DFT results

fluorite-type strontium chloride, at 3 GPa
functional: DFT-PBEsol
unit cell dimension a: 6.761 Å
density: 3.407 g cm⁻³
nearest-neighbor distance averaged over all atoms: 2.928 Å
shortest center-to-vertex distance in the Sr coordination polyhedron: 2.928 Å
maximum first-shell Sr–neighbour separation r_max: 2.928 Å
dilatation ΔV/V: -6.496 %
observed: SrCl2 (CaF2 type, Fm-3m) at ambient pressure: a = 6.99 Å; SrCl2 (Fm-3m) at ambient pressure: density = 3.054 g/cm³ (specific gravity)

NiSi2 (Fm-3m), at 8 GPa
functional: DFT-PBEsol
unit cell dimension a: 5.308 Å
density: 5.101 g cm⁻³
nearest-neighbor distance averaged over all atoms: 2.298 Å
shortest center-to-vertex distance in the Ni coordination polyhedron: 2.298 Å
maximum first-shell Ni–neighbour separation r_max: 2.298 Å
dilatation ΔV/V: -4.433 %
observed: NiSi2 (Fm-3m) at ambient pressure: density = 4.83 g/cm³; NiSi2 (fluorite, Fm-3m) at ambient pressure: a = 5.395 Å

hexagonal LiO (P63/mmc), at 6 GPa
functional: DFT-PBEsol
unit cell dimension a: 3.058 Å
c lattice constant: 7.384 Å
density: 2.548 g cm⁻³
nearest-neighbor distance averaged over all atoms: 1.761 Å
shortest center-to-vertex distance in the Li coordination polyhedron: 1.923 Å
maximum first-shell Li–neighbour separation r_max: 2.071 Å
observed: LiO (P63/mmc) at ambient pressure: a = 3.142, c = 7.65 Å (experimental geometry quoted from Föppl), density = 2.31 g/cm³

shandite-type Ni3Sn2S2, -2.4% uniaxial strain along [0001]
functional: DFT-PBEsol
unit cell dimension a: 5.473 Å
c lattice constant: 12.72 Å
density: 7.214 g cm⁻³
nearest-neighbor distance averaged over all atoms: 2.305 Å
shortest center-to-vertex distance in the Sn coordination polyhedron: 2.643 Å
maximum first-shell Sn–neighbour separation r_max: 2.779 Å
observed: unstrained Ni3Sn2S2 (rhombohedral, R-3m): density = 6.97 g/cm³ (calculated from X-ray cell); unstrained Ni3Sn2S2 (shandite, rhombohedral, R-3m): a = 5.468, c = 13.192 Å (293 K, hexagonal setting, powder XRD)